According to DFT-PBEsol, Ca2Ir3Si (R-3m) (remark: without LO-TO splitting) has a highest zone-center phonon frequency of 310 cm-1.
According to DFT-r2SCAN, Ca2MgNSb (No. 123) (remark: without LO-TO splitting) has a highest zone-center phonon frequency of 449 cm-1.
At the HISS+SOC level, HgZn3SeTe3 (No. 25) shows a volume of 28.3 Å³/atom.
According to rVV10, TiHfTaSe6 (No. 156) (remark: without LO-TO splitting) has a highest zone-center phonon frequency of 279 cm-1.
According to DFT-HSE06, BaFeO3 (No. 221) (-2.25% biaxial strain in the (001) plane, other dimensions held) has a net magnetic moment of 0.80 μB/atom. As measured, unstrained BaFeO3 (cubic perovskite, Pm-3m) has a saturation moment per atom of 0.7 μB (powder, in a saturating field, magnetisation).
According to r²SCAN+D3(BJ), HfPtSe3Te (No. 156) (+0.75% biaxial strain in the (0001) plane) has a strain normal to the (0001) plane of -0.691 %.
At the DFT-r2SCAN level, zincblende zinc telluride (+2.25% shear strain between [001] and [110]) shows an energy relative to the unstrained cell of 1.518 meV/atom and a shear stress of 0.757 GPa.
According to HSE06+D3(BJ), 2H-WSe2 (P63/mmc) (at 1.5 GPa) has a theoretical band gap of 1.37 eV. In experiments on WSe2 (2H, P63/mmc) at ambient pressure, the band gap is 1.2 eV.
According to RS-DDH, LiBSe2 (No. 122) has a theoretical band gap of 3.07 eV.
At the DFT-r2SCAN level, CdGaAsS (No. 160) (+2% biaxial strain in the (0001) plane) shows an energy relative to the unstrained cell of 7.113 meV/atom and a mean in-plane stress, positive in tension of 2.450 GPa.
At the DFT-HSE06 level, Y3C2 (No. 164) shows a density of states within about 0.2 eV of the Fermi level of 0.252 states/eV per atom.
At the DFT-PBEsol level, MgY2O4 (No. 63) shows a lowest optical phonon at the zone centre (negative if imaginary) of -108.7 cm⁻¹, a mean electronic relative permittivity of 4.223 and a long-wavelength refractive index (mean over directions) of 2.055.
At the DFT-PBEsol level, YZrP2 (No. 166) shows an elastic Debye temperature of 463.0 K.
At the optB88-vdW level, SrThBr6 (R-3) (-1% biaxial strain in the (0001) plane) shows a theoretical smallest direct gap of 3.908 eV.
According to PET-OMAD-S (machine-learned potential), Mg4Pd3In (No. 123) (remark: doubtful: it relaxed to a cell whose proportions differ from the given one's by over 8%) has a shear modulus (Hill average) of 28.89 GPa, a Young's modulus (Hill average) of 77.54 GPa, an elastic constant C11 of 124.5 GPa, an elastic constant C12 of 46.71 GPa, an elastic constant C13 of 76.74 GPa and an elastic constant C33 of 87.23 GPa.
According to DFT-r2SCAN, Ga2InNAs2 (No. 44) has a density of 5.807 g/cm³, a mean distance to the nearest neighbour of 2.160 Å and a mean distance from As to its 4 nearest neighbours of 2.489 Å.